Calculated properties

When Li6BiAs (P4/mmm) is calculated with DFT (PBE) (remark: doubtful), the mean clamped-ion dielectric constant is 10.71 and the orientationally averaged refractive index in the long-wavelength limit is 3.272.
When AgAuBr$_{2}$ (P3m1) (at 1 GPa) is calculated with PET-MAD-S 1.6+D3(BJ) (machine-learned potential), the atomic volume is 26 Å^3/atom.
We ran AM05 on Cd2AsBr (No. 156) (on the lattice of Cd2AsCl) (remark: without LO-TO splitting) and found that its ω$_{max}$(Γ) is 220 cm⁻¹.
We ran DFT (PBEsol) on Ni$_{2}$GaAl$_{2}$ (P3m1) and found that its N(E) within ~0.2 eV of E$_{F}$ is 0.269 states/eV per atom.
When Sr$_{2}$TaSnO$_{6}$ (P4/mmm) (at 1.5 GPa) is calculated with DFT (PBE) (remark: doubtful), the N(E) within ~0.2 eV of E$_{F}$ is 0.131 states/eV per atom.
We ran DFT (PBEsol) on MgZr$_{2}$O$_{5}$ (Cmcm) (remark: doubtful) and found that its hole effective mass (harmonic mean over directions) is 1.176 m0.
We ran DFT (PBE) on ScInGaN$_{3}$ (P3m1) and found that its softest optical mode frequency at q = 0 (negative if unstable) is 88.26 cm⁻¹.
Experiment gives RuAl (Pm-3m) a volume of 13.39 Å³/atom (diffraction). We ran DFT (PBE) on CsCl-type RuAl and found that its atomic volume is 14 Å^3/atom.
When HfTi3O8 (Cmmm) (+1% biaxial strain in the (001) plane) is calculated with DFT (PBEsol), the a-axis length is 6.616 Å, the b lattice parameter is 6.658 Å, the c-axis length is 5.989 Å, the mass density is 5.666 g cm⁻³, the average nearest-neighbor distance ⟨d$_{NN}$⟩ is 1.959 Å and the shortest Ti nearest-neighbour distance is 1.938 Å.
When a 2D sheet of CdSeMoO$_{6}$ (+0.5% biaxial strain in its plane) is calculated with DFT-LDA, the E$_{vac}$ − E$_{CBM}$ is 5.6 eV.
We ran WC on B2 MgAu (Pm-3m) (+3% biaxial strain in the (111) plane) and found that its N(E) within ~0.2 eV of E$_{F}$ is 0.293 states/eV per atom and its avg. Fermi velocity v$_{F}$ is 13.20 10⁵ m/s.
In experiments on unstrained PdSb (B8_1, P63/mmc), the band gap is 0 eV (a metal, no gap). When sudburyite (PdSb) (P6$_{3}$/mmc) (+4.5% biaxial strain in the (10-10) plane, other dimensions held) is calculated with DFT (PBE), the calculated band gap is 0.0 eV.
We ran DFT (PBE) on HfZrN$_{2}$ (P$\bar{3}$m1) (P-3m1 order with 25% unlike pairs) and found that its atomic volume is 12 Å^3/atom.
When ZnMn2Te4 (Fd-3m) (-1.5% biaxial strain in the (111) plane) is calculated with CHGNet 0.3.0 (machine-learned potential), the total energy per atom referenced to zero strain is 0.935 meV/atom and the half-trace of the in-plane stress tensor (compression negative) is -0.324 GPa.
When HfSi$_{3}$O$_{8}$ (C222) is calculated with DFT (PBEsol) (remark: doubtful), the CBM effective mass is 0.46 m0.
When GeSiO$_{4}$ (Cmmm) (+0.75% uniaxial strain along [100]) is calculated with PET-MAD-S 1.6+D3(BJ) (machine-learned potential), the atomic volume is 9 Å^3/atom.
When Ti$_{2}$VTa$_{2}$C$_{5}$ (R$\bar{3}$m) is calculated with PET-OMAD-S (machine-learned potential), the bulk modulus B$_{0}$ is 273 GPa.
When AuCu3Sn4 (C2/m) (-1.5% biaxial strain in the (001) plane) is calculated with DFT (PBEsol), the N(E) within ~0.2 eV of E$_{F}$ is 0.310 states/eV per atom and the total energy per atom referenced to zero strain is 4.497 meV/atom.
We ran DFT (r2SCAN) on TaOsHgZn (P4mm) (at 8 GPa) and found that its calculated band gap is 0.0 eV.
We ran PBEsol+D3(BJ) on Cd3ZnTe4 (P-43m) and found that its atomic volume is 31 Å^3/atom.
Experimentally, unstrained Ta3AlC2 (P63/mmc) has a volume of 13.18 Å³/atom (293 K, diffraction). We ran SevenNet-0 (machine-learned potential) on Ta$_{3}$AlC$_{2}$ MAX phase (+1.5% biaxial strain in the (10-10) plane) and found that its atomic volume is 14 Å^3/atom.
Experiment gives unstrained CoSbS (Pbca) a band gap of 0.69 eV (polycrystal, Arrhenius slope of the intrinsic resistivity above 700 K). We ran PBE0 on CoSbS (P2$_{1}$3) (-1% uniaxial strain along [001]) (remark: doubtful: the step to a band edge, which was taken from another method's bands, may not hold here) and found that its calculated min. direct gap is 2.243 eV.
We ran hybrid DFT (HSE06) on HLuO$_{2}$ (Pa$\bar{3}$) and found that its calculated band gap is 6.6 eV.
When GeSi$_{2}$O$_{6}$ (C222) (+1% biaxial strain in the (100) plane) is calculated with DFT (PBEsol), the total energy per atom referenced to zero strain is 1.337 meV/atom and the half-trace of the in-plane stress tensor (compression negative) is 1.663 GPa.